Al4Ba2Si3Sn in P-4m2, no. 115
functional: SG4
volume: 22.4 Å³/atom

hafnium niobium molybdenum nitride HfNbMoN3 in P312, no. 149
functional: PBEsol
volume: 10.7 Å³/atom

BaSrTiS4 in P21/m
functional: LDA
calculated band gap: 2.07 eV

Zr2InC in R3m
functional: mBEEF
density of states within about 0.2 eV of the Fermi level: 0.261 states/eV per atom
mean Fermi velocity: 5.792 10⁵ m/s

hafnium zirconium chloride Hf3ZrCl8 in R3m, no. 160
functional: BEEF-vdW
mean electron effective mass: 0.73 m_e

intermetallic Pd2AuZn in Cmmm, no. 65
functional: PBEsol
lattice constant a: 4.117 Å
lattice constant b: 4.130 Å
lattice constant c: 6.916 Å
density: 13.42 g/cm³
mean distance to the nearest neighbour: 2.635 Å
mean distance from Au to its 12 nearest neighbours: 2.845 Å

LiBiS2 in R-3m, +1.5% biaxial strain in the (0001) plane
functional: TASK
calculated smallest direct gap: 2.322 eV

CGeSi2 in Fmm2, no. 42
functional: GFN1-xTB (tight binding)
density of states within about 0.2 eV of the Fermi level: 0.086 states/eV per atom

intermetallic Ba2Au in Amm2, no. 38
functional: r2SCAN
lattice constant a: 5.072 Å
lattice constant b: 4.315 Å
lattice constant c: 12.20 Å
density: 5.868 g/cm³
mean distance to the nearest neighbour: 3.377 Å

intermetallic LiCaRuGa3 in R3m, no. 160, (0001) biaxial strain, ε∥ = +1.5%, ε⊥ = 0
functional: OFR2
density of states within about 0.2 eV of the Fermi level: 0.633 states/eV per atom

magnesium vanadium oxide Mg3V2O8 in Cmce, no. 64, biaxially strained by +0.5% in the (100) plane
functional: HSE06
calculated band gap: 4.95 eV
observed: unstrained Mg3V2O8 (Cmce): optical gap 3.85 eV (fundamental absorption boundary, optical absorption)

AsMg2P7 in P1, no. 1, biaxially strained by +2% in the (001) plane
functional: r²SCAN+D3(BJ)
calculated band gap: 0.67 eV

TaNb2Mo3 in Amm2
functional: r2SCAN
volume: 16.7 Å³/atom

yttrium palladium antimonide YPd5Sb in P4/mmm, no. 123
functional: PBEsol
bulk modulus: 145 GPa

CsVOBrCl3 in P1
functional: HSE06
calculated band gap: 2.31 eV

lithium tantalum oxide Li3TaO4 in C2/m, no. 12, biaxially strained by +2% in the (001) plane
functional: HSE06
calculated smallest direct gap: 4.072 eV
observed: unstrained Li3TaO4 (alloy, Fm-3m): smallest direct gap 4.95 eV (diffuse reflectance)

Ag4STe3Ti in Cm, no. 8
functional: PBEsol
shear modulus (Hill average): 15.59 GPa
Young's modulus (Hill average): 42.32 GPa
highest zone-centre vibration of the computed cell: 366.3 cm⁻¹
energy of mixing from Ag4TiTe4 and Ag4TiS4 in the I-42m structure: 5.701 meV/atom
Poisson's ratio (Hill average): 0.357
longitudinal speed of sound in a polycrystal: 3.330 km/s

Cu2Sb-type MnAlGe in P4/nmm
functional: r²SCAN+rVV10
volume: 14.7 Å³/atom
observed: volume 15.15 Å³/atom (diffraction)

indium gallium aluminum nitride InGaAlN3 in Cmc2_1, no. 36
functional: AM05
remark: doubtful
hole mass (harmonic mean over directions): 0.538 m_e

LaGa2Sb in P4/mmm
functional: vdW-DF-C09
remark: doubtful: it includes the strain energy of another functional's geometry
formation energy: -0.61 eV/atom

D022 MoNi3
functional: MACE-MPA-0 (machine-learned potential)
shear modulus (Hill average): 104.5 GPa
Young's modulus (Hill average): 275.8 GPa
elastic constant C11: 340.3 GPa
elastic constant C12: 212.0 GPa
elastic constant C13: 200.5 GPa
elastic constant C33: 382.8 GPa

magnesium gallium selenide MgGa2Se4 in Fd-3m, no. 227
functional: MACE-MPA-0 (machine-learned potential)
formation energy: -0.65 eV/atom

indium gallium arsenide InGa2As3 in C2/m, no. 12
functional: r2SCAN
remark: without LO-TO splitting
highest zone-center phonon frequency: 266 cm-1

hexagonal B2Mg, +3% uniaxial deformation along [11-20]
functional: HSE06
calculated band gap: 0.00 eV
observed: unstrained B2Mg (P6/mmm): band gap 0 eV (a metal, no gap)